Simulation summary

When NaBiSSe (Pmn2_1) is calculated with PBE0@PBE, the calculated smallest direct gap is 2.407 eV.
We ran optB88-vdW on the ZrTiO4(100) surface (Pmn2_1) (5.8 Å film) and found that its calculated smallest direct gap is 4.132 eV. In the lab, bulk ZrTiO4 (alloy, Pbcn) shows a band gap of 3.65 eV (diffuse reflectance at room temperature).
When a sheet of beta-MgCl2 (P-3m1) (2 layers) is calculated with rev-vdW-DF2, the calculated smallest direct gap is 5.830 eV. In the lab, bulk MgCl2 (R-3m) shows a band gap of 9.2 eV.
We ran HSE06 hybrid DFT on the (010) surface of PdSeS (P21/c) (11.4 Å film) and found that its calculated smallest direct gap is 0.833 eV. When bulk PdSeS (alloy, Pbca) is measured, the band gap is 0.65 eV.
When the beta-NaS(11-20) surface (4.5 Å film) is calculated with HSE06 hybrid DFT, the calculated smallest direct gap is 2.941 eV.
We ran HSE06@PBE on the (11-20) surface of AlBN2 (P3m1) (7.1 Å film) and found that its calculated smallest direct gap is 3.682 eV.
When the CdZn2Se3(11-20) surface (P3m1) (4.0 Å film) is calculated with DFT-LDA, the calculated smallest direct gap is 2.121 eV.
When the tetragonal SrMoO4(001) surface (6.1 Å film) is calculated with PBE0@PBE, the calculated smallest direct gap is 6.392 eV.
When Y3In2N5 (R-3m) is calculated with DFT-LDA, the calculated smallest direct gap is 1.626 eV.
We ran HSE06 hybrid DFT on a (001) film of RbBH4 (about 10 Å thick (on the ordered crystal's own axes)) and found that its calculated smallest direct gap is 6.725 eV.
We ran vdW-DF-cx on the PbSnSSe(11-20) surface (R3m) (8.4 Å film) and found that its calculated smallest direct gap is 1.013 eV.
When the zinc-blende CuCl(110) surface (9.4 Å film) is calculated with DFT (PBE), the calculated smallest direct gap is 1.158 eV. When bulk CuCl (F-43m) is measured, the band gap is 3.4 eV.
When wurtzite ZnS is calculated with HSE06 hybrid DFT, the calculated smallest direct gap is 3.744 eV. As measured, it has a band gap of 3.91 eV (2H, 2 K, gap at Gamma).
When the (0001) surface of SrCd2P2 (P-3m1) (22.0 Å film) is calculated with PW91, the calculated smallest direct gap is 0.777 eV. Experiment gives SrCd2P2 (P-3m1) a band gap of 1.29 eV (a direct gap, at 298 K, by photoluminescence, on a powder).
When Li2O (Fm-3m) is calculated with vdW-DF-cx, the calculated smallest direct gap is 4.867 eV.
When WSeTe (Pnnm) is calculated with DFT-LDA, the calculated smallest direct gap is 0.840 eV.
We ran PBE+D3 on a 2D form of InGaSe2 (P3m1) (1 layer) and found that its calculated smallest direct gap is 1.638 eV.
When the Ga5P2As3(11-20) surface (R3m) (7.9 Å film) is calculated with PBE+D3(BJ), the calculated smallest direct gap is 1.572 eV. In experiments on bulk GaAs0.6P0.4 (alloy, F-43m), the band gap is 1.91 eV (300 K).
We ran DFT (PBEsol) on the (101) surface of SrBaH4 (P4/mmm) (10.6 Å film) and found that its calculated smallest direct gap is 1.483 eV.
When a 2D form of Hf3TiS8 (P-3m1) (2 layers) is calculated with HSE06 hybrid DFT, the calculated smallest direct gap is 1.440 eV.
When Mg2SSe (P3m1) is calculated with HSE06@PBE, the calculated smallest direct gap is 3.575 eV.
When the zinc-blende AlAs(110) surface (F-43m) (10.1 Å film) is calculated with HSE06@PBE, the calculated smallest direct gap is 1.978 eV. When bulk AlAs (F-43m) is measured, the smallest direct gap is 3.0 eV (298 K).
We ran HSE06@PBE on a sheet of rhombohedral GeSe (R3m) (2 layers) and found that its calculated smallest direct gap is 2.083 eV. In the lab, GeSe (Pnma) shows a smallest direct gap of 1.52 eV (nanostructure, 4 layers, diffuse reflectance).
When InAlSb2 (P3m1) is calculated with HSE06@PBE, the calculated smallest direct gap is 0.989 eV.
We ran DFT (PBE) on the LaAlO3(100) surface (I4/mcm) (5.4 Å film) and found that its calculated smallest direct gap is 3.639 eV. Measurements on bulk LaAlO3 (R-3c) find a band gap of 5.6 eV (single crystal, optical measurement).
When cuprite (Cu2O) is calculated with HSE03, the calculated smallest direct gap is 1.655 eV. In experiments on it, the band gap is 2.17 eV (cuprite).
When the GeSiO4(110) surface (I4_1md) (8.6 Å film) is calculated with HSE06@PBE, the calculated smallest direct gap is 4.868 eV.
When a 2D form of InSbTe3 (R3m) (1 layer) is calculated with DFT-LDA, the calculated smallest direct gap is 1.020 eV.
We ran DFT (PBEsol) on a (100)-oriented surface of stishovite (SiO2) (10.6 Å film) and found that its calculated smallest direct gap is 4.533 eV. As measured, bulk SiO2 (P42/mnm) has an optical gap of 8.75 eV (single crystal, 290 K, optical absorption threshold).
When the (11-20) surface of Li2TaNbO6 (R-3) (5.2 Å film) is calculated with HSE06@PBE (remark: doubtful: the cells may differ in a second way, such as a distortion that only some of them made, so their differences needn't come from the stated change), the calculated smallest direct gap is 5.606 eV.
We ran HSE06@PBE on alpha-Hg2MoO4 (C2/c) and found that its calculated smallest direct gap is 2.671 eV.
When a 2D form of WSSe (Cm) (2 layers) is calculated with rev-vdW-DF2, the calculated smallest direct gap is 1.578 eV. Experimentally, WSSe (alloy, P63/mmc) has an optical gap of 1.77 eV (1 layer, micro-photoluminescence peak).